DFT results

trigonal SrAlGeH (space group P3m1, trigonal), biaxially strained by +1% in the (0001) plane; SevenNet-0 (machine-learned potential); volume: 20.1 Å3/atom
tetragonal InBP2 (space group P-4m2, tetragonal); DFT (r2SCAN); volume: 17.8 Å3/atom
tetragonal lanthanum carbide (space group I4/mmm, tetragonal), biaxially strained by +1% in the (001) plane; SevenNet-0 (machine-learned potential); volume: 17.4 Å3/atom; vs lab value: unstrained LaC2 (I4/mmm): volume 16.95 Å³/atom (diffraction)
Al (space group Fm-3m), -0.75% biaxial strain in the (001) plane; PBE+D4 (remark: doubtful: the k-mesh, or the interpolation on it, may be too coarse); volume: 15.6 Å3/atom; vs lab value: unstrained Al (Fm-3m): volume 16.60 Å³/atom (diffraction)
trigonal Ta3VC2 (space group P3m1, trigonal); DFT-PBEsol; volume: 12.9 Å3/atom
AuAl3 (space group P63/mmc); DFT (r2SCAN); volume: 17.6 Å3/atom
cubic MgBNi3 (space group Pm-3m, cubic); DFT (LDA); volume: 10.8 Å3/atom
titanium mononitride (TiN), uniaxial strain ε = -1.2% along [110]; GFN1-xTB (tight binding); volume: 9.1 Å3/atom; vs lab value: unstrained TiN (Fm-3m): volume 9.51 Å³/atom (diffraction)
cubic ordered Cs0.75Rb0.25Br (space group Pm-3m, cubic); PET-OMAD-S (machine-learned potential); volume: 45.1 Å3/atom
zinc-blende mercuric selenide (space group F-43m, cubic), under 8 GPa; r²SCAN+D3(BJ); volume: 26.1 Å3/atom; vs lab value: HgSe (F-43m) at ambient pressure: volume 28.07 Å³/atom (diffraction)
tetragonal ordered Si0.5Ge0.25Sn0.25 (space group P-4m2, tetragonal), biaxially strained by +1% in the (001) plane; DFT (LDA); volume: 23.8 Å3/atom
hexagonal ScAuC (space group P63mc, hexagonal); revPBE; volume: 15.7 Å3/atom
rhombohedral YTl (space group R-3m, rhombohedral); WC; volume: 26.4 Å3/atom; vs lab value: YTl (Pm-3m): volume 26.39 Å³/atom (diffraction)
tetragonal AlBAs2 (space group P-4m2, tetragonal), under 2 GPa; DFT (r2SCAN); volume: 17.8 Å3/atom
anti-CdI2-type ditantalum carbide; MACE-MPA-0 (machine-learned potential); volume: 13.8 Å3/atom; vs lab value: volume 13.77 Å³/atom (293 K, diffraction)
cubic boron nitride (BN) (space group F-43m, cubic), biaxially strained by -1.5% in the (001) plane; revTPSS; volume: 5.8 Å3/atom; vs lab value: unstrained BN (F-43m): volume 5.91 Å³/atom (diffraction)
tetragonal Ta3HfC4 (space group I4/mmm, tetragonal); DFT (r2SCAN); volume: 11.4 Å3/atom
rhombohedral ordered Sc0.5Ga0.5N (space group R-3m, rhombohedral); PET-OMAD-S (machine-learned potential); volume: 10.3 Å3/atom
Ca2ZnP2 (space group I4/mmm); DFT-PBEsol; volume: 25.0 Å3/atom
hexagonal HfC2 (space group P6/mmm, hexagonal); PET-MAD-S 1.6 (machine-learned potential) (remark: doubtful: it relaxed to a cell whose proportions differ from the given one's by over 8%); volume: 8.6 Å3/atom
hcp Ag (space group P63/mmc); revPBE; volume: 18.2 Å3/atom; vs lab value: volume 17.81 Å³/atom (diffraction)
graphite (C) (space group P63/mmc), +0.5% biaxial strain in the (0001) plane; r²SCAN+rVV10; volume: 8.8 Å3/atom; vs lab value: unstrained C (P63/mmc): volume 8.82 Å³/atom (diffraction)
BeF2 (space group Fm-3m); DFT (LDA); volume: 7.4 Å3/atom; vs lab value: BeF2 (P6222): volume 12.43 Å³/atom (diffraction)
NaAg2 (space group Fd-3m); MACE-MPA-0 (machine-learned potential); volume: 22.0 Å3/atom; vs lab value: volume 20.72 Å³/atom (diffraction)
cubic perovskite caesium cadmium fluoride (space group Pm-3m, cubic); SevenNet-l3i5 (machine-learned potential); volume: 19.0 Å3/atom
cubic boron monophosphide; GFN1-xTB (tight binding); volume: 12.0 Å3/atom; vs lab value: volume 11.68 Å³/atom (diffraction)
ScAlN2 (space group P3m1); DFT-PBE; volume: 12.6 Å3/atom
germanium (Ge); GFN1-xTB (tight binding); volume: 24.4 Å3/atom; vs lab value: volume 22.64 Å³/atom (298 K, diffraction)
monoclinic elemental sodium (Na) (space group C2/m, monoclinic); DFT-PBE; volume: 36.4 Å3/atom; vs lab value: Na (Im-3m): volume 37.71 Å³/atom (5 K, diffraction)
trigonal CaZn2As2 (space group P-3m1, trigonal), under 6 GPa; DFT (r2SCAN); volume: 19.3 Å3/atom; vs lab value: CaZn2As2 (P-3m1) at ambient pressure: volume 21.03 Å³/atom (diffraction)
CsCl-type ruthenium monoaluminide; DFT (r2SCAN); volume: 13.3 Å3/atom; vs lab value: volume 13.39 Å³/atom (diffraction)
L12 Pt3In; DFT-PBEsol; volume: 15.9 Å3/atom; vs lab value: volume 15.86 Å³/atom (diffraction)